tetragonal Ba2AuInO4 (space group P4/mmm, No. 123) / DFT (LDA) (remark: doubtful: it includes the strain energy of another functional's geometry) / energy of formation -2.1 eV/atom
orthorhombic V5Pd (space group Cmmm, No. 65), uniaxial strain ε = -2.25% along [001] / DFT (LDA) / calculated band gap 0.0 eV
Sc3AlO6 (space group P-3m1) / DFT-HSE06 / calculated band gap 4.7 eV
trigonal InGaPSb (space group P3m1, No. 156), under +4.5% shear between [0001] and [1-100] / DFT-HSE06 / calculated band gap 0.5 eV
rhombohedral Pb3Ge2SeTe4 (space group R3m, No. 160) / PET-OMAD-S (machine-learned potential) / energy of formation -0.3 eV/atom
monoclinic Ga3N2Sb (space group Cm, No. 8) / DFT-HSE06 / density of states within about 0.4 eV of the Fermi level 0.143 states/eV per atom
cubic TaOs3 (space group Pm-3m, No. 221) / DFT-PBEsol / phonon-limited resistivity at 300 K 16 μΩ cm
monoclinic AgInSe2O8 (space group C2/m, No. 12) / DFT-r2SCAN / lattice constant a 8.429 Å / lattice constant b 5.608 Å / lattice constant c 7.414 Å / density 4.820 g/cm³ / mean distance to the nearest neighbour 1.744 Å / β of the conventional cell 90.73 °
YTi5Al4 (space group P4/mmm), on the lattice of YSc5Al4 / PBEsol+DMFT / largest lasting moment of a d shell in the paramagnet 0.843 μB / largest instantaneous moment of a d shell 1.832 μB / mass enhancement of the quasiparticles 1.532
chalcopyrite CuGaTe2, uniaxial strain ε = -0.75% along [001] / MACE-MPA-0 (machine-learned potential) / lowest optical phonon at the zone centre (negative if imaginary) 60.17 cm⁻¹
trigonal ZrTi2Se6 (space group P-3m1, No. 164), uniaxial strain ε = -1.2% along [1-100] / r2SCAN+D3(BJ) (remark: without LO-TO splitting) / top optical phonon 303 cm-1
Mn2FePd (space group Pmm2), at 4 GPa / DFT-r2SCAN (remark: doubtful: the cells may be in different spin or electronic states, so their differences needn't come from the stated change) / lowest optical phonon at the zone centre (negative if imaginary) 86.35 cm⁻¹
WTi2SiC4 (space group P3m1) / DFT-r2SCAN / lattice constant a 3.241 Å / lattice constant c 10.84 Å / density 5.987 g/cm³ / mean distance to the nearest neighbour 1.961 Å
monoclinic SrTiO3 (space group P2_1/m, No. 11), uniaxial strain ε = +1.5% along [001] / DFT-PBEsol / volume 16 Å³/atom; vs experimental value: unstrained SrTiO3 (Pm-3m): volume 11.91 Å³/atom (diffraction)
cubic Zr4BN3 (space group Pm-3m, No. 221) / DFT-r2SCAN / density of states within about 0.2 eV of the Fermi level 0.310 states/eV per atom
Zn3MoO6 (space group R3) / DFT-r2SCAN / lattice constant a 5.183 Å / lattice constant c 13.90 Å / density 5.978 g/cm³ / mean distance to the nearest neighbour 1.895 Å / shortest distance from Mo to its first shell of neighbours 1.813 Å / longest distance from Mo to its first shell of neighbours 1.813 Å